* ordered Sr0.5Ca0.5TiO3 [I-42m], +0.8% isotropic strain within the (001) plane: DFT-PBEsol total energy per atom referenced to zero strain 1.244 meV per atom, average in-plane normal stress (+ tensile, − compressive) 2.475 GPa
* copper(II) selenide [P4/nmm], biaxially strained by +2.4% in the (001) plane, cell otherwise fixed: PBE+D3(BJ) density of states N(E) averaged over approximately E_F ± 0.2 eV 0.731 states/eV per atom, total energy per atom referenced to zero strain 6.519 meV per atom, average in-plane normal stress (+ tensile, − compressive) 2.454 GPa
* YPb2PS6 [Fm-3m]: DFT-PBE (remark: doubtful: it includes the strain energy of another functional's geometry) heat of formation -0.42 eV per atom
* CuInW2O8 [C2/c], +1% isotropic strain within the (001) plane: AM05 total energy per atom referenced to zero strain 1.305 meV per atom, average in-plane normal stress (+ tensile, − compressive) 1.696 GPa
* K5LiSe3 [P-62m]: DFT-r2SCAN calculated band-gap energy 1.84 eV
* HgCd2S2Se [P3m1], -2.4% biaxial strain in the (0001) plane: LAK average volume per atom 27.4 Å3/atom
* Zr2Ni [I4/mcm], +2.4% isotropic strain within the (001) plane: EAM (force field) average volume per atom 18.1 Å3/atom; vs experimental value: unstrained Zr2Ni (I4/mcm): volume = 18.47 Å³/atom (diffraction)
* Zr2TiSiO8 [Cmmm]: rigid-ion Morse (force field) lowest zone-center optical phonon frequency (negative if imaginary) -60.39 cm^-1